Crystal, Symmetry, Case, Theory, Remark, Result, experimental value
molybdenum chromium boride (MoCrB8), C2/m, -, PET-OMat-S (machine-learned potential), -, B_0 256 GPa, -
lead zirconium oxide (Pb3Zr2O7), I4/mmm, -, PBEsol, -, calculated smallest valence-to-conduction band gap at the same k-point 2.028 eV, -
1T-PtSe2, P-3m1, +0.75% biaxial strain in the (0001) plane, optB88-vdW, -, mean atomic volume 22 Å3/atom, unstrained PtSe2 (P-3m1): volume = 20.18 Å³/atom (diffraction)
ZrBr2, Fm-3m, -, PBEsol, -, mean atomic volume 24 Å3/atom, -
HfZrGe2O8, I-4, -1% [110] uniaxial strain, PBE, doubtful, CBM effective mass 0.80 m_0, -
In4Al2N3Sb3, P3m1, -, PET-OMat-S (machine-learned potential), -, mean atomic volume 23 Å3/atom, -
Li4NH, I41/a, -, PBEsol, -, formation energy -0.4 eV per atom, -
CdAs2SnS6, -, sheet, PBEsol, -, average distance from each atom to its closest neighbor 2.303 Å; vertical height h between the lowest and highest atoms 3.550 Å; lattice constant a 6.467 Å; average As-site bond length (4 nearest neighbors) 2.244 Å, -
nickel mercury oxide (NiHgO2), P21/c, -, PBEsol, -, average Ni-site bond length (4 nearest neighbors) 1.853 Å, -
Sc3Zn2CdGa3O12, Cm, "-3% uniaxial strain along [010], other dimensions held", PET-OMAD-S (machine-learned potential), -, strain energy E_s 8.328 meV atom⁻¹; applied uniaxial stress (σ > 0 for tension) -7.897 GPa, -
PtAu intermetallic, P-6m2, "+2.25% equibiaxial strain in (0001), other strain components zero", PBEsol, -, calculated electronic band gap 0.0 eV, "unstrained Au0.5Pt0.5 (alloy): band gap = 0 eV (metallic, no gap)"
TiTaAl4 intermetallic, Amm2, "under uniaxial strain of -3% in the [010] direction, other dimensions fixed", r2SCAN, -, electronic density of states near the Fermi level (within about 0.2 eV) 0.378 states/eV per atom, -